delafossite YCuO$_{2}$ (space group R$\bar{3}$m), -2% biaxial strain in the (11-20) plane by DFT (PBEsol) -> volume 14.7 Å³ per atom
CdSc$_{3}$N (space group Pm$\bar{3}$m) by r2SCAN meta-GGA -> volume 17.7 Å³ per atom
SO2 (space group Aea2), at 3 GPa by rev-vdW-DF2 -> volume 15.0 Å³ per atom; vs lab value: SO2 (Aea2) at ambient pressure: volume = 18.45 Å³/atom (143 K, diffraction)
Hf$_{2}$ZrS$_{6}$ (space group Cm) by r2SCAN meta-GGA -> volume 22.8 Å³ per atom
CsRbLi$_{2}$S$_{2}$ (space group P4mm) by HSE06 hybrid DFT -> volume 25.1 Å³ per atom
SrGaAs (space group P3m1) by DFT (PBEsol) -> volume 25.3 Å³ per atom
RuB (space group P6$_{3}$/mmc) by DFT (PBEsol) -> volume 10.0 Å³ per atom
LiInSeTe (space group R3m) by SCAN0 -> volume 29.3 Å³ per atom
Li2TaNbO6 (space group Imm2) by HSE06 hybrid DFT -> volume 12.3 Å³ per atom
double perovskite LiBa2ReO6 (space group Fm-3m) by vdW-DF3-opt2 -> volume 13.4 Å³ per atom
AlBN2 (space group P-4m2) by DFT-LDA -> volume 7.9 Å³ per atom
TiIrRhCu (space group Pmmm) by r2SCAN meta-GGA -> volume 13.6 Å³ per atom
Y$_{2}$Br$_{4}$ICl (space group Cm) by HSE06+D3 -> volume 37.2 Å³ per atom
Rh$_{2}$CuAl (space group P4/mmm) by r2SCAN meta-GGA -> volume 12.9 Å³ per atom
Zr2NbIr (space group Ama2) by DFT (PBEsol) -> volume 18.2 Å³ per atom
HfZrCTe (space group P$\bar{6}$m2) by DFT-LDA -> volume 16.9 Å³ per atom